Calculated properties

[DFT-PBEsol] tetragonal Ni4Nb4SiGe3 [I4mm], +0.75% uniaxial strain along [110]: calculated energy band gap = 0.00 eV
[optPBE-vdW] BSe [P63mc]: calculated energy band gap = 0.00 eV
[DFT-r2SCAN] orthorhombic ZnPbCd2STe3 [Amm2]: average electron effective mass = 0.23 m0
[DFT-HSE06] ScNi4In [F-43m]: enthalpy of formation = -0.36 eV atom⁻¹
[BLYP] rhombohedral Cs3PS3 [R3m], -0.75% uniaxial strain along [1-100] (remark: doubtful: it relaxed to a cell whose proportions differ from the given one's by over 8%): V/N = 40.2 Å³/atom
[DFT-HSE06] Ta2Si [I4/mcm], +1.2% uniaxial strain along [100] (remark: without LO-TO splitting): highest phonon wavenumber at q = 0 (without LO–TO splitting) = 444 1/cm
[r2SCAN+rVV10] trigonal TiSn2S3Se3 [P3m1]: bulk elastic modulus = 36 GPa
[DFT-r2SCAN] cubic TaBaO3 [Pm-3m]: λe-ph = 0.229, mean free path le of conduction electrons at 300 K = 15.59 nm
[PET-OMat-S (machine-learned potential)] monoclinic Sn5CaTe6 [C2/m]: bulk elastic modulus = 41 GPa
[r2SCAN+SOC] monoclinic Li3ClIBr [Cc]: V/N = 25.8 Å³/atom
[HISS] CaF2-type nickel disilicide, +1.5% biaxial strain in the (110) plane: V/N = 13.0 Å³/atom; vs expt.: unstrained NiSi2 (Fm-3m): volume 13.17 Å³/atom (diffraction)
[SevenNet-l3i5+D3(BJ) (machine-learned potential)] monoclinic cadmium stannate [C2/m]: lowest optical-branch frequency at the BZ center (negative for an imaginary mode) = 68.59 1/cm
[DFT-PBEsol] tetragonal GaAgCd2Te4 [I-42m], on the lattice of Mg2AgGaTe4: lowest optical-branch frequency at the BZ center (negative for an imaginary mode) = 30.63 1/cm
[DFT-PBEsol] rhombohedral lanthanum aluminate [R-3c], -1% uniaxial strain along [11-20] (remark: without LO-TO splitting): highest phonon wavenumber at q = 0 (without LO–TO splitting) = 759 1/cm
[DFT-r2SCAN] hexagonal MoSnTe4 [P-6m2]: calculated energy band gap = 0.00 eV
[DFT-PBEsol] tetragonal ZrV2Mg2 [I4/mmm] (remark: not the ground state; doubtful): density of states within about 0.2 eV of the Fermi energy = 1.098 states/eV per atom, elastic constant C11 = 155.0 GPa, elastic constant C12 = 47.20 GPa, elastic constant C13 = 47.34 GPa, elastic constant C33 = 155.2 GPa, elastic constant C44 = 36.10 GPa